DFT results

PET-OMat-S (machine-learned potential) predicts that Ag1 Al5 Au1 Cu3 [Cm, No. 8] (biaxially strained by -1% in the (100) plane) has an energy relative to the unstrained cell of 1.719 meV/atom and a mean in-plane stress, positive in tension of -1.779 GPa.

PBE gives Nb1 Ta1 W2 [F-43m, No. 216] (pressure: 6 GPa) a lowest optical phonon at the zone centre (negative if imaginary) of 166.0 cm⁻¹.

PET-OMAD-S (machine-learned potential) gives Au1 Pt3 [Pm-3m, No. 221] a lowest optical phonon at the zone centre (negative if imaginary) of 115.3 cm⁻¹.

AM05 predicts that Co2 Mn3 Ni7 [P2/m, No. 10] has a density of states within about 0.4 eV of the Fermi level of 1.345 states/eV per atom, a spin polarisation near the Fermi level of 17.60 % and a largest spin moment on one atom of 2.800 μB.

HSE06@PBE predicts that cristobalite-type boron phosphate [I-4, No. 82] (+1.6% biaxial strain in (001), no Poisson relaxation) has a calculated band gap of 9.3 eV.

PET-MAD-S 1.6 (machine-learned potential) gives Al3 As1 P1 Sb1 [P3m1, No. 156] (biaxially strained by -4.5% in the (0001) plane) a volume of 23 Å³/atom.

PBEsol predicts that Ag1 Hg1 Mg1 Sn1 [F-43m, No. 216] has a volume of 21 Å³/atom.

PBE gives body-centered cubic ruthenium a density of states within about 0.2 eV of the Fermi level of 2.024 states/eV per atom and a mean Fermi velocity of 3.599 10⁵ m/s.

PBE predicts that Na4 Pt1 Ru1 Sb4 [C2/m, No. 12] (under uniaxial strain of +1.5% in the [010] direction) has a density of states within about 0.2 eV of the Fermi level of 0.401 states/eV per atom, an energy relative to the unstrained cell of 0.727 meV/atom and a uniaxial stress, positive in tension of 0.696 GPa.

r2SCAN gives TiNiCd [P-62m] a density of states within about 0.2 eV of the Fermi level of 0.974 states/eV per atom.

PBE predicts that MgZnO2 [P-4m2] (-1.5% biaxial strain in the (001) plane) has a lowest optical phonon at the zone centre (negative if imaginary) of 173.1 cm⁻¹ and a mean electronic relative permittivity of 3.754.

When BiI3 (R-3) is measured, the smallest direct gap is 1.96 eV (single crystal, spectroscopic ellipsometry). PBE+D3(BJ) gives BiI<sub>3</sub> (bismuth triiodide) [P-3, No. 147] a calculated smallest direct gap of 2.457 eV.